Task: estimate the DFT (r2SCAN) result for MgOs2O6 (C2/m).
Answer: maximum local moment m_max 0.80 μ_B, net magnetization 0.00 T and min(E_non-FM) − EFM -264 meV per magnetic atom

Task: estimate the r²SCAN+rVV10 result for CsYP2Se6 (P312).
Answer: modulus of rigidity 5 GPa and Young modulus 14 GPa

Task: estimate the r²SCAN+rVV10 result for ZnIn2GeN4 (Pc).
Answer: E_form -0.26 eV atom⁻¹

Q: What does DFT (r2SCAN) give for MgHfF6 (Fm-3m)?
A: The ρ is 4.18 g/cm³, the formation energy ΔEcp relative to the most competing phases is -10 meV atom⁻¹ and the cohesive energy Ec is 5.66 eV atom⁻¹.

Task: estimate the r²SCAN, from the optical spectrum result for Sc3SiN2 (P63/mmc).
Answer: Drude plasma energy ħω_p 3.60 eV

Task: estimate the HSE06+D3 result for Na2VTe2 (R-3m).
Answer: computed VBM–CBM gap 2.44 eV

Task: estimate the Meep, on r²SCAN with the gap of HSE06 result for Mg2ZnN2 (Ibca).
Answer: wire-grid extinction ratio (ER) at λ = 193 nm 35.9 dB and wire-grid polarizer transmittance at 193 nm 26 %

Q: What does DFT (r2SCAN) give for Hf2ZrN4 (Fd-3m)?
A: The atomic volume is 13.3 Å^3/atom.

Q: What does DFT (r2SCAN) give for delafossite CuGaO2?
A: The E_form is -1.51 eV atom⁻¹.

Q: What does Boltzmann transport with scattering in proportion to the density of states (r²SCAN's bands fitted to HSE06's, with spin-orbit coupling) give for Hf4Te3Se3S2 (P3m1) (temperature: 300, bands: hse06, doping: 20)?
A: The S (n-type, 10²⁰ cm⁻³, 300 K, τ ∝ 1/DOS) is -80 uV/K and the p-type Seebeck coefficient S (10²⁰ cm⁻³, 300 K, DOS-proportional scattering) is 44 uV/K.

Q: What does r²SCAN, from the optical spectrum give for Li3CuS8 (P21/c) (wavelength: 633, thickness: 10)?
A: The Drude plasma energy ħω_p is 2.58 eV.

Task: estimate the hybrid DFT (HSE06) result for Ga2GeTe4 (I4).
Answer: computed min. direct gap 1.05 eV and computed electronic band gap Eg with SOC included 0.81 eV

Task: estimate the DFT (r2SCAN) result for BeMoO4 (P3121).
Answer: atomic volume 14.3 Å^3/atom

Task: estimate the DFT (r2SCAN) result for GaAl3As4(210) (P-43m).
Answer: surface energy per unit area 1.01 J/m²

Task: estimate the AMSET without the carriers' screening of phonons (r²SCAN's bands fitted to HSE06's, with spin-orbit coupling) result for Pb2SeS (R-3m) (temperature: 900, bands: hse06, carriers: holes, doping: 19).
Answer: AMSET-calculated hole mobility μh at 900 K 60 cm2/V·s, hole mobility μh at 900 K along the second-highest-mobility axis (AMSET) 62 cm2/V·s, relative contribution of polar optical phonons to hole scattering in the pure crystal at 900 K 97 %, polar optical phonon scattering rate of holes in the pure crystal at 900 K 161.8 per ps, hole mobility at p = 10¹⁹ cm⁻³ and 900 K (AMSET) 57 cm2/V·s and electrical conductivity σ computed with AMSET for 10¹⁹ cm⁻³ hole doping at 900 K 106 S/cm

Task: estimate the DFT (r2SCAN) result for Mn3Ni5 (Cmmm).
Answer: E_form -0.22 eV atom⁻¹

Q: What does DFT (PBEsol) give for Ta4Al2C5 (P-3m1)?
A: The ρ is 11.12 g/cm³, the formation energy ΔEcp relative to the most competing phases is 67 meV atom⁻¹ and the DOS(EF) is 0.22 per eV per atom.

Task: estimate the DFT (r2SCAN) result for Ti3BeB4C (Amm2).
Answer: r2SCAN resistivity of a square wire of width 8 nm at 300 K 37.8 μΩ·cm

Q: What does DFT (r2SCAN) give for NbP (I41md)?
A: The volume-normalized absorption cross-section of a small spherical particle in water, averaged over λ = 400–700 nm is 10.5 μm² per μm³.

Task: estimate the r²SCAN+U result for FeB2O4 (I-4).
Answer: computed VBM–CBM gap 3.08 eV

Task: estimate the r²SCAN+rVV10 result for HfTiO4 (P-1).
Answer: atomic volume 10.7 Å^3/atom

Task: estimate the strained cells' levels (r²SCAN, without spin-orbit coupling) result for Sb2TeS2 (R3m) (temperature: 900, bands: hse06, carriers: holes, doping: 19).
Answer: deformation potential constant for holes 3.3 eV

Q: What does DFT (r2SCAN) give for PrRe2SiC (Cmcm)?
A: The E_form is -0.49 eV atom⁻¹.

Task: estimate the optB86b-vdW result for HfGeSi (Cmcm).
Answer: ρ 9.08 g/cm³, formation energy ΔEcp relative to the most competing phases 8 meV atom⁻¹ and DOS(EF) 0.24 per eV per atom

Task: estimate the DFT (PBEsol) result for In8GeO8(100) (Fm-3m).
Answer: surface energy per unit area 0.54 J/m²

Q: What does Boltzmann equation in r²SCAN give for Mg2Mn(CN2)3 (C2/m) (remark: without scattering by spins)?
A: The ratio of largest to smallest principal lattice thermal conductivity at 300 K from the phonon Boltzmann equation at the r²SCAN level is 2.05, the 300 K lattice thermal conductivity (LTC) in the lowest-κ direction from r2SCAN Boltzmann transport calculations is 8.39 W/m·K and the r²SCAN-calculated mean κph at 300 K is 11.5 W/m·K.

Q: What does r²SCAN's bands fitted to HSE06's (with spin-orbit coupling) give for SbSiTe3 (R-3) (temperature: 600, bands: hse06, carriers: electrons, doping: 19)?
A: The energy gap Eg of the band structure used, at the HSE06+SOC level is 0.66 eV.

Q: What does DFT (r2SCAN) give for TlBiTi2O6 (R3m)?
A: The computed VBM–CBM gap is 1.55 eV.

Q: What does DFT (PBEsol) give for YCu2Si2 (I4/mmm)?
A: The modulus of rigidity is 80 GPa and the Young modulus is 198 GPa.

Q: What does Boltzmann equation in r²SCAN+U give for VF2 (Pmn21) (temperature: 300) (remark: without scattering by spins)?
A: The directionally averaged κL at 300 K (BTE, r2SCAN+U) is 7.70 W/m·K, the lattice thermal conductivity along the least conductive direction at 300 K (r2SCAN+U) is 3.34 W/m·K and the κL,max/κL,min (r2SCAN+U, 300 K) is 4.3.

Task: estimate the DFT (r2SCAN) result for LiN3 (Pa-3).
Answer: atomic volume 10.7 Å^3/atom

Task: estimate the DFT (r2SCAN) result for ThCu2P2 (P-3m1).
Answer: atomic volume 18.1 Å^3/atom
Experiment gives it a volume of 18.18 Å³/atom (diffraction).